First-principles data

We ran DD-RSH-CAM on Ta substituting for W in orthorhombic Sr2CaWN4 (Pmn21) (1 out of 4) and found that its calculated width of the largest electronic gap close to EF is 1.893 eV, its calculated occupied-unoccupied gap is 1.794 eV, its total spin moment per cell is 1 μB and its maximum atom-resolved spin moment is 0.518 μB.

When Rb substituting for Fr in hexagonal FrScSe2 (P63/mmc) (1 out of 8) is calculated with HISS, the calculated width of the largest electronic gap close to EF is 2.631 eV and the calculated occupied-unoccupied gap is 2.631 eV.

We ran PBEsol0 on triclinic Cu3Nb2O8 (P-1) (remark: not the ground state; doubtful) and found that its calculated width of the largest electronic gap close to EF is 3.511 eV. Measurements on Cu3Nb2O8 (P-1) find a band gap of 2.5 eV (film, 145 nm, 295 K, UV-vis absorption edge).

We ran TPSSh on Sb substituting for P (site 3 of 3) in orthorhombic ordered GaP0.875As0.125 (Fmm2) (1 out of 14) and found that its calculated width of the largest electronic gap close to EF is 1.703 eV and its calculated occupied-unoccupied gap is 1.703 eV.

We ran PBEsol0 on Te substituting for S (site 5 of 5) in triclinic Cd6S5Se (P1) (1 out of 10) and found that its calculated width of the largest electronic gap close to EF is 2.432 eV and its calculated occupied-unoccupied gap is 2.432 eV.

When a sheet of Hf4S7Se is calculated with HSE06 hybrid DFT, the calculated width of the largest electronic gap close to EF is 1.724 eV and the calculated occupied-unoccupied gap is 1.724 eV.

We ran HSE06 hybrid DFT on monoclinic ordered ZnSn0.5Si0.5O3 (C2) and found that its calculated width of the largest electronic gap close to EF is 3.837 eV and its calculated occupied-unoccupied gap is 3.837 eV.

When Cd3HgS4 (P1) is calculated with HSE06 hybrid DFT, the calculated width of the largest electronic gap close to EF is 1.680 eV and the calculated occupied-unoccupied gap is 1.680 eV.

We ran HSE06 hybrid DFT on monoclinic Ba6Mn6Zn6Se17S (Cm) (remark: not the ground state) and found that its calculated width of the largest electronic gap close to EF is 2.109 eV, its calculated occupied-unoccupied gap is 2.109 eV and its maximum atom-resolved spin moment is 4.671 μB.

When neutral antisite Te on the Se sublattice in cubic ordered ZnSe0.25Te0.75 (P-43m) (32 atoms per supercell) is calculated with DFT-LDA, the calculated width of the largest electronic gap close to EF is 1.110 eV and the calculated occupied-unoccupied gap is 1.110 eV.

We ran HSE06 hybrid DFT on tetragonal ordered Mg0.4Zn0.6S0.8Se0.2 (I-4m2) and found that its calculated width of the largest electronic gap close to EF is 3.472 eV and its calculated occupied-unoccupied gap is 3.472 eV.

When Y substituting for Sc (site 3 of 3) in orthorhombic ordered Sc0.75In0.25N (Cmmm) (1 out of 12) is calculated with r2SCAN meta-GGA, the calculated width of the largest electronic gap close to EF is 1.127 eV and the calculated occupied-unoccupied gap is 1.127 eV.